Calculated properties

crystal, symmetry, case, functional, remark, result, observed
WHfSe2Te2, "P3m1, #156", P = 1.5 GPa, HSE, -, calculated E_g 0.0 eV, -
VPb3N3, "Cmcm, #63", -, PET-OMat-S (machine-learned potential), -, cell volume per atom 20 Å³ per atom, -
MoWTe4, "Cmm2, #35", -, HSE, -, calculated min. direct gap 1.472 eV, -
MnPd3PtNi3, P-4m2, on the lattice of MnFe3PtNi3, r²SCAN, doubtful, electronic DOS in a window of about ±0.2 eV centered on the Fermi energy 0.869 states/eV per atom; spin polarisation of the electronic states near the Fermi level -52.48 %; largest local magnetic moment (spin contribution) 3.740 μB, -
W2RhNi8, C2/m, -, MACE-MPA-0 (machine-learned potential), -, lowest zone-centre optic mode frequency (negative when imaginary) 99.59 1/cm, -
WMoNb2S6Se2, "P1, #1", under biaxial strain of -2% in the (001) plane, r²SCAN+D3(BJ), -, distance from Nb to its farthest first-shell neighbor 2.600 Å; ε_⊥ (normal to the (001) plane) 0.606 %, -
InCo8Zr3, "P3m1, #156", FM, r²SCAN, -, cell volume per atom 14 Å³ per atom, -
CaTiSeO6, P312, -, MGGAC, -, calculated E_g 2.8 eV, -
CSe2, "P4_2/mnm, #136", optimized at 2 GPa from an initial P42/mnm cell, r²SCAN+D3(BJ), -, calculated E_g 1.8 eV, -
HgMgLi2N2, "R3m, #160", -, HSEsol, -, effective mass of electrons 0.09 m_0, -
PtSn2NbTe7Se, "Pm, #6", -, GGA-PBEsol, -, electronic DOS in a window of about ±0.4 eV centered on the Fermi energy 0.555 states/eV per atom, -
TlAgRb2F6, "C2/m, #12", -, GGA-PBEsol, doubtful, hole effective mass m_h* harmonically averaged over directions 1.649 m_0, -
MnB2, "P6/mmm, #191", -, r²SCAN+SOC, -, net magnetization 0.0 Bohr magnetons per atom, saturation moment per atom 0.0633 μB (AlB2 type)
Al2In3P3Sb2, "Imm2, #44", -, WC, doubtful: it includes the strain energy of another functional's geometry, formation enthalpy -0.2 eV per atom, -
InCd2AuSe4, "I-42m, #121", -, r²SCAN, without LO-TO splitting, ω_max(Γ) 206 1/cm, -
anticotunnite Mg2Si, -, +1.6% axial strain in the [001] direction, GGA-PBEsol, -, cell volume per atom 20 Å³ per atom, unstrained Mg2Si (Fm-3m): volume 21.22 Å³/atom (diffraction)
Cr2NbZrGe2, "P4mm, #99", -, PBEsol+DMFT, -, maximum PM-phase persistent d-shell moment 1.063 μB; largest unscreened (instantaneous) d-shell local moment 2.252 μB; mass enhancement m*/m 1.841, -
Sn3CoSc3Ge2, "P-62m, #189", -, r²SCAN, -, formation enthalpy -0.4 eV per atom, -
Al6Cu2RuPt, "P3m1, #156", -, r²SCAN, -, cell volume per atom 15 Å³ per atom, -
Cu8Ag, "P-31m, #162", -, MACE-MPA-0 (machine-learned potential), -, formation enthalpy 0.0 eV per atom, -
C8H4N2, "P2_1/c, #14", P = 1.5 GPa, HSE06+D3, -, unit-cell parameter a 3.717 Å; lattice constant b 6.967 Å; c-axis length 11.36 Å; density 1.473 g/cc; mean distance to the closest neighbouring atom 1.146 Å; shortest H–neighbor distance in the first coordination shell 1.079 Å, "C8H4N2 (P21/c): a = 3.868, b = 7.08, c = 12.127 Å (single crystal, 293 K, single-crystal diffraction, on the paper's own axes)"
CdZn3Pt4Hf4, "P-1, #2", under biaxial strain of +2.4% in the (010) plane, GGA-PBEsol, -, electronic DOS in a window of about ±0.4 eV centered on the Fermi energy 0.452 states/eV per atom; E_strained − E_unstrained 16.59 meV atom⁻¹; average in-plane stress (σ_xx + σ_yy)/2 (tensile > 0) 6.329 GPa, -
Bi2OS2, "P4/nmm, #129", under biaxial strain of -0.75% in the (001) plane, rev-vdW-DF2, -, cell volume per atom 22 Å³ per atom, -
AsSb, "P6_3mc, #186", -, r²SCAN+D3(BJ), -, cell volume per atom 31 Å³ per atom, AsSb (R-3m): volume 25.35 Å³/atom (diffraction)
SnGa2Pt2, "P-3m1, #164", -, LDA, -, electronic DOS in a window of about ±0.2 eV centered on the Fermi energy 0.267 states/eV per atom, -
defect chalcopyrite Ga2CoS4, -, "spin spiral, turn angle 120°", HSE, -, net magnetization 0.0 Bohr magnetons per atom, -
Co3Pd2Ge3, P3m1, -, GGA-PBEsol, -, net magnetization 0.3 Bohr magnetons per atom, -
PdNb2Se6, -, "sheet, on the lattice of PdNb2S6", rev-vdW-DF2, -, electronic DOS in a window of about ±0.2 eV centered on the Fermi energy 0.211 states/eV per atom, -
WMoSb3, "Cm, #8", P = 1 GPa, r²SCAN, -, cell volume per atom 21 Å³ per atom, -
Ag2MgSiTe4, "I-42m, #121", "-1.5% strain along the [110] axis, no transverse cell relaxation", PET-OMAD-S (machine-learned potential), -, E_strained − E_unstrained 1.416 meV atom⁻¹; longitudinal stress in uniaxial tension (+) or compression (−) -0.962 GPa, -
C9H4BrN3S2, "P2_1/c, #14", -, rVV10, -, formation enthalpy 0.0 eV per atom, -
Sn4AuPd, "P4/mmm, #123", -, GGA-PBEsol, -, cell volume per atom 24 Å³ per atom, -